Computed values

* ScCuSTe (C2/m, monoclinic): N12 formation energy -0.96 eV atom⁻¹
* SbTe<sub>2</sub>Se<sub>3</sub> (Pm, monoclinic): WC mean density of states in a window of roughly ±0.4 eV centred on E<sub>F</sub> 0.449 states/eV per atom
* Na<sub>3</sub>H<sub>2</sub>At (I4/mmm, tetragonal), biaxially strained by +2% in the (001) plane, cell otherwise fixed: DFT-r2SCAN (remark: without LO-TO splitting) ω<sub>max</sub>(Γ) 771 1/cm
* CaAs<sub>2</sub>O<sub>6</sub> (C2/m, monoclinic): optB86b-vdW cell volume per atom 14.5 A^3/atom
* YPt2Ag (I4/mmm): DFT-r2SCAN ρ 13.45 g/cm^3, mean nearest-neighbor separation 2.922 angstrom, unit-cell parameter a 4.251 angstrom, cell length c 8.020 angstrom, average distance from the Ag site to its 12 nearest neighbors 2.950 angstrom
* ZnPd<sub>2</sub>Cu (Fm-3m, cubic): DFT-PBEsol lowest optical-branch frequency at the BZ center (negative for an imaginary mode) 162.0 1/cm
* SnGeSeTe (Pmc2<sub>1</sub>, orthorhombic): optB88-vdW electron band mass 0.26 m_0
* In<sub>2</sub>GaAsP<sub>2</sub> (I-4m2, tetragonal): optB86b-vdW cell volume per atom 25.0 A^3/atom
* SnSiS4 (I-4): DFT-r2SCAN (remark: without LO-TO splitting) ω<sub>max</sub>(Γ) 528 1/cm
* MgP<sub>2</sub> (Pna2<sub>1</sub>, orthorhombic): DSH computed smallest direct gap 2.546 eV
* Mg<sub>2</sub>Hg<sub>2</sub>Zn<sub>3</sub>Te<sub>7</sub> (R3m, rhombohedral): DFT-HSE06 ρ 5.677 g/cm^3, mean nearest-neighbor separation 2.721 angstrom, unit-cell parameter a 4.498 angstrom, average distance from the Mg site to its 4 nearest neighbors 2.778 angstrom
* YLuSbTe (C2/m, monoclinic): DFT-r2SCAN ρ 7.416 g/cm^3, mean nearest-neighbor separation 3.020 angstrom, unit-cell parameter a 14.38 angstrom, length of lattice vector b 4.329 angstrom, cell length c 7.500 angstrom, lattice parameter β (conventional cell) 100.0 °
* Ba<sub>4</sub>SrAu<sub>2</sub>O<sub>8</sub> (I4/mmm, tetragonal): DFT-PBEsol electron band mass 0.62 m_0
* Ca4Bi2O (I4/mmm): DFT-HSE06 unit-cell parameter a 4.738 angstrom, cell length c 16.55 angstrom, ρ 5.310 g/cm^3, mean nearest-neighbor separation 2.716 angstrom; vs lab value: a = 4.719 Å
* Au3CuAg2 (C2/m): DFT-r2SCAN mean density of states in a window of roughly ±0.2 eV centred on E<sub>F</sub> 0.256 states/eV per atom
* ordered HgSe<sub>0.8</sub>Te<sub>0.2</sub> (R3m, rhombohedral): PET-OMat-S (machine-learned potential) second-order elastic constant C<sub>44</sub> 12.11 GPa, ν (Hill average) 0.337, longitudinal sound velocity v<sub>l</sub> (polycrystalline) 2.769 km s⁻¹, v<sub>t</sub> (polycrystal) 1.372 km s⁻¹, Debye characteristic temperature from elastic data 144.4 K
* ordered Hf<sub>0.75</sub>Ti<sub>0.25</sub>C (Pm-3m, cubic): DFT-r2SCAN ρ 10.95 g/cm^3, mean nearest-neighbor separation 2.288 angstrom, unit-cell parameter a 4.575 angstrom, average distance from the Ti site to its 6 nearest neighbors 2.288 angstrom
* ZrTi5Sn2 (I4/mmm): SevenNet-l3i5 (machine-learned potential) polycrystalline shear modulus in the Voigt-Reuss-Hill approximation 18.51 GPa, Young's modulus (Voigt–Reuss–Hill average) 52.56 GPa, maximum zone-centre vibrational frequency of the computational cell 197.6 1/cm, ν (Hill average) 0.420, longitudinal sound velocity v<sub>l</sub> (polycrystalline) 4.629 km s⁻¹, v<sub>t</sub> (polycrystal) 1.722 km s⁻¹
* MgTe (R3m, rhombohedral), biaxial ε<sub>∥</sub> = +1%, (0001) plane: DFT-PBEsol cell volume per atom 33.7 A^3/atom; vs lab value: unstrained MgTe (P63mc): volume = 32.42 Å³/atom (diffraction)
* HfSn<sub>2</sub> (Cmcm, orthorhombic), biaxial ε<sub>∥</sub> = -2.25%, (001) plane: DFT-HSE06 computed band gap 0.00 eV
* Ba3Ga2O6 (I4/mmm): DFT (LDA) orientationally averaged effective hole mass (harmonic average) 1.149 m_0, polycrystalline shear modulus in the Voigt-Reuss-Hill approximation 52.18 GPa, Young's modulus (Voigt–Reuss–Hill average) 136.7 GPa, second-order elastic constant C<sub>11</sub> 173.0 GPa, second-order elastic constant C<sub>12</sub> 128.2 GPa
* PbPtO4 (Cmmm): DFT-HSE06 computed band gap 0.00 eV
* Mg3BeS2Se2 (R3m): DFT-r2SCAN formation energy -1.34 eV atom⁻¹
* Hf<sub>2</sub>CuAs<sub>4</sub> (P-4m2, tetragonal): DFT-HSE06 computed band gap 0.00 eV